First-principles data

Mg₂GeSiO₆ [Cc]
functional: r2SCAN
calculated Eg: 4.32 eV

ordered W₀.₅Mo₀.₅O₃, freestanding sheet, biaxially strained in plane by +2.4%
functional: PBE
calculated Eg: 0.00 eV

K₅SnAs₃ [P2₁/c], +1% (001) biaxial strain
functional: PBEsol
calculated Eg: 0.58 eV

MgSnCSe [R3m]
functional: PBE
calculated Eg: 0.00 eV

GeSi5C6 [P31m], -0.5% biaxial strain in the (10-10) plane
functional: HSE06
calculated Eg: 3.25 eV

half-Heusler IrMnSb [F-43m]
functional: rSCAN
calculated Eg: 0.00 eV

Ge₂SbAuTe₅ [P3m1], +2% biaxial strain parallel to (0001), zero out-of-plane strain
functional: PBE
calculated Eg: 0.00 eV

Zn₄SSe₂Te [P3m1]
functional: HSE06@PBE
calculated Eg: 1.22 eV

LiNiVO4 [Cmcm]
functional: PBE
remark: doubtful
calculated Eg: 0.95 eV

In₂GaP₃ [Imm2], -0.75% [100] uniaxial strain
functional: HSE06@PBE
calculated Eg: 1.77 eV

Zr2SSe3 [P3m1]
functional: HSE06@PBE
calculated Eg: 1.01 eV

ordered InSe₀.₅S₀.₅ [Pm], -1% [100] uniaxial strain
functional: revTPSS
calculated Eg: 0.72 eV

beta-GaAlO3 [C2/m], +3% uniaxial strain along [010]
functional: rSCAN
calculated Eg: 3.66 eV
experiment: GaAlO3 (alloy, R-3c): band gap = 6.45 eV (film, XPS energy-loss onset)

TaW₃S₈ [Pmm2]
functional: PBE
calculated Eg: 0.00 eV

wurtzite BeSe
functional: LDA
calculated Eg: 3.15 eV
experiment: BeSe (F-43m): band gap = 4.2 eV

TiVO4 [I-4m2], started as F222
functional: PBEsol+U
calculated Eg: 0.00 eV